## MnTe in F-43m
r2SCAN+rVV10 results
bulk modulus: 42 GPa
expt.: MnTe (F-43m): bulk modulus = 37 GPa (film, from Brillouin-scattering elastic constants)

## Mg2Rh3Si in R-3m
r²SCAN results
volume: 15.2 Å³ per atom

## rhombohedral copper molybdenum oxide (CuMoO<sub>2</sub>) in R-3m
r²SCAN results
shear modulus: 80 GPa
Young's modulus: 213 GPa

## half-Heusler ScNiSb in F-43m, carriers: holes
a thermal average over PBEsol's bands (fitted to HSE06's, with spin-orbit coupling) results
holes' conductivity mass on HSE06's bands: 0.411 mₑ

## NaSn2As2 in R-3m
G0W0@r2SCAN results
lifetime of electrons at 2 eV by G0W0: 11.9 fs
inelastic mean free path of electrons at 2 eV by G0W0: 6.0 nm
inelastic mean free path of electrons at 5 eV by G0W0: 1.6 nm
lifetime of holes at 2 eV by G0W0: 3.2 fs
inelastic mean free path of holes at 2 eV by G0W0: 1.6 nm

## tetragonal silver gallium aluminum telluride (Ag<sub>2</sub>GaAlTe<sub>4</sub>) in I-4, temperature: 600, bands: hse06, carriers: electrons, doping: 19
AMSET without the carriers' screening of phonons (r2SCAN's bands fitted to HSE06's, with spin-orbit coupling) results
rate at which polar phonons scatter electrons in the pure crystal at 600 K: 33.7 per ps
Seebeck coefficient with 10¹⁹ electrons per cm³ at 600 K by AMSET: -157 μV/K

## tetragonal titanium germanide (Ti<sub>3</sub>Ge) in I-4
r²SCAN results
remark: the magnetic order is undecided
largest atomic moment: 0.39 μB
magnetisation: 0.00 T
size of the spin polarisation at Fermi level: 0.00 %
lead of parallel spins over the best other order: -3 meV per magnetic atom

## orthorhombic nickel oxide (Ni<sub>7</sub>O<sub>8</sub>) in Cmmm, double counting: following, bands: r2scan, kelvin: 600, wavelength: 633
r2SCAN+DMFT at 600 K with no U on the anions results
remark: as a metal, which may be false
gap of the paramagnet in DMFT's optics: 0.0 eV
reflectance at 633 nm by DMFT: 16 %
absorption coefficient at 633 nm by DMFT: 13.6 per μm
weight of the conductivity under 0.5 eV by DMFT, as a share of the bands': 6 %
solar absorptance of a metal's flat surface by DMFT: 81 %
daylight transmittance of a metal's 10 nm film by DMFT: 74 %

## orthorhombic zinc beryllium oxide (ZnBe<sub>2</sub>O<sub>3</sub>) in Cmc2<sub>1</sub>
HSE06 results
volume: 8.2 Å³ per atom

## trigonal barium ruthenium oxide (Ba<sub>3</sub>Ru<sub>2</sub>O<sub>10</sub>) in P3
r²SCAN results
remark: the magnetic order is undecided
largest atomic moment: 0.43 μB
magnetisation: 0.08 T
lead of parallel spins over the best other order: 0.0 meV per magnetic atom

## TiW in Fd-3m
r²SCAN results
largest atomic moment: 0.66 μB
magnetisation: 0.30 T
size of the spin polarisation at Fermi level: 23 %
lead of parallel spins over the best other order: 7 meV per magnetic atom

## rhombohedral thallium thulium telluride (TlTmTe<sub>2</sub>) in R-3m
r2SCAN+rVV10 results
formation energy: -1.20 eV per atom

## monoclinic Mo<sub>2</sub>Ga<sub>2</sub>BiLuO<sub>12</sub> in Pc, temperature: 300
Boltzmann equation in PET-MAD, on a structure that the potential relaxed and DFT didn't results
mean lattice thermal conductivity at 300 K by the Boltzmann equation in a learned potential: 2.35 W/(m K)
mean lattice thermal conductivity with one isotope of each element at 300 K by the Boltzmann equation in a learned potential: 2.35 W/(m K)
mean width of the phonons, as a share of their frequency, at 300 K by the Boltzmann equation in a learned potential: 3.17 %
share of the lattice thermal conductivity that is tunnelling between modes at 300 K by the Boltzmann equation in a learned potential: 28.44 %
share of the heat-carrying phonons' scattering that is by four-phonon collisions at 300 K by the Boltzmann equation in a learned potential: 6.4 %
free path beyond which half of the heat is carried at 300 K by the Boltzmann equation in a learned potential: 15.7 nm

## tetragonal neodymium lutetium gallium oxide (Nd<sub>2</sub>LuGa<sub>5</sub>O<sub>12</sub>) in I4<sub>1</sub>22
r²SCAN results
largest acousto-optic figure of merit for longitudinal sound: 0.39 10⁻¹⁵ s³/kg
largest Brillouin figure n⁷p²/ρv: 1.9 10⁻⁹ m² s/kg
change of the mean refractive index with pressure: -0.75 10⁻³ per GPa
largest stress-optic coefficient: 3.12 per TPa

## tetragonal magnesium titanium tungsten nitride (Mg<sub>2</sub>TiWN<sub>4</sub>) in I-4m2
r²SCAN results
mean ε2 of the transitions between bands from 800 to 2500 nm: 6.1
mean absorption of a small sphere in water from 700 to 1350 nm: 11.6 μm² per μm³
mean absorption of a small sphere in water from 400 to 700 nm: 20.7 μm² per μm³

## rhombohedral Ni<sub>5</sub>O<sub>6</sub> in R-3m
r²SCAN results
calculated least direct gap: 2.07 eV

## rhombohedral AlVB<sub>2</sub>O<sub>6</sub> in R-3, temperature: 300, grain: 20
HSE06 results
share of the heat-carrying phonons' scattering that is by four-phonon collisions at 300 K by the Boltzmann equation in HSE06: 2.6 %
free path beyond which half of the heat is carried at 300 K by the Boltzmann equation in HSE06: 46.5 nm

## orthorhombic CrPt<sub>2</sub> intermetallic in Immm
r²SCAN results
bulk modulus: 216 GPa

## Sc3As2S in Immm
r²SCAN results
phonon-limited resistivity at 300 K along the best direction in r2SCAN: 16.37 μΩ cm
ratio of the highest to the lowest resistivity by direction in r2SCAN: 1.04
phonon-limited resistivity at 77 K by Ziman's formula in r2SCAN: 1.63 μΩ cm
rise of the phonon-limited resistivity with temperature at 300 K in r2SCAN: 0.389 % per K
Drude lifetime of the electrons at 300 K in r2SCAN: 16.2 fs
plasma energy in r2SCAN: 4.25 eV

## orthorhombic chromium ruthenium boride (CrRuB<sub>8</sub>) in Fdd2
r²SCAN results
shear modulus: 214 GPa
Young's modulus: 511 GPa

## monoclinic lanthanum yttrium oxide (LaY<sub>7</sub>O<sub>12</sub>) in C2/c
HSE06 results
formation energy: -3.68 eV per atom

## PtSnS in Pbca, temperature: 300
Boltzmann equation in PET-MAD, on a structure that the potential relaxed and DFT didn't results
share of the lattice thermal conductivity that is tunnelling between modes at 300 K by the Boltzmann equation in a learned potential: 0.51 %
share of the heat-carrying phonons' scattering that is by four-phonon collisions at 300 K by the Boltzmann equation in a learned potential: 4.3 %
free path beyond which half of the heat is carried at 300 K by the Boltzmann equation in a learned potential: 107.9 nm
lattice thermal conductivity along a at 300 K by the Boltzmann equation in a learned potential: 15.13 W/(m K)
lattice thermal conductivity along b at 300 K by the Boltzmann equation in a learned potential: 17.33 W/(m K)
lattice thermal conductivity along c at 300 K by the Boltzmann equation in a learned potential: 9.28 W/(m K)

## orthorhombic hafnium tin sulfide (HfSnS<sub>3</sub>) in Pnma, (101) slab
r2SCAN+rVV10 results
surface energy: 0.29 J/m²

## rhombohedral thallium erbium selenide (TlErSe<sub>2</sub>) in R-3m
r2SCAN+rVV10 results
shear modulus: 28 GPa
Young's modulus: 71 GPa

## orthorhombic BeGeN<sub>2</sub> in Pna2<sub>1</sub>
evGW0 from r2SCAN results
least direct gap by evGW0: 5.72 eV
expt.: BeGeN2 (Pmc21): band gap = 4.9 eV (powder, diffuse reflectance)

## orthorhombic cobalt tantalum niobium oxide (CoTaNb<sub>2</sub>O<sub>5</sub>) in Amm2
Meep, on r2SCAN+U results
wire-grid extinction ratio at 365 nm: 17.7 dB
wire-grid transmittance at 365 nm: 66 %

## monoclinic PrK<sub>2</sub>SbS<sub>4</sub> in P2/c
r2SCAN+rVV10 results
density: 3.55 g/cm³
energy above competing phases: 28 meV/atom

## Y2HfS5 in Pnma, (001) surface
r2SCAN+rVV10 results
ionization energy: 6.44 eV

## Ti4AlC3 in P63/mmc, spin-orbit: if heavy
r²SCAN results
phonon-limited resistivity at 300 K along the best direction in r2SCAN, with any correction for spin-orbit coupling: 12.34 μΩ cm
ratio of the highest to the lowest resistivity by direction in r2SCAN, with any correction for spin-orbit coupling: 4.60
phonon-limited resistivity at 77 K by Ziman's formula in r2SCAN, with any correction for spin-orbit coupling: 0.98 μΩ cm
rise of the phonon-limited resistivity with temperature at 300 K in r2SCAN, with any correction for spin-orbit coupling: 0.464 % per K
Drude lifetime of the electrons at 300 K in r2SCAN, with any correction for spin-orbit coupling: 33.0 fs
plasma energy in r2SCAN, with any correction for spin-orbit coupling: 2.98 eV

## InGa3N4 in P63mc
a model fitted to full electron-phonon transport (PBEsol, on bands fitted to HSE06's) results
best power factor with electrons, as a mean over directions, by a model fitted to full matrix elements: 17 μW/(cm K²)

## Li2MgSc4Ge2Si6O24 in P-1
HSE06 results
calculated band gap: 6.30 eV

## TlPt3O6 in Cmmm, spin-orbit: if heavy
the bands' velocities (r2SCAN, with PBEsol's spin-orbit correction) results
plasma energy in r2SCAN, with any correction for spin-orbit coupling: 2.14 eV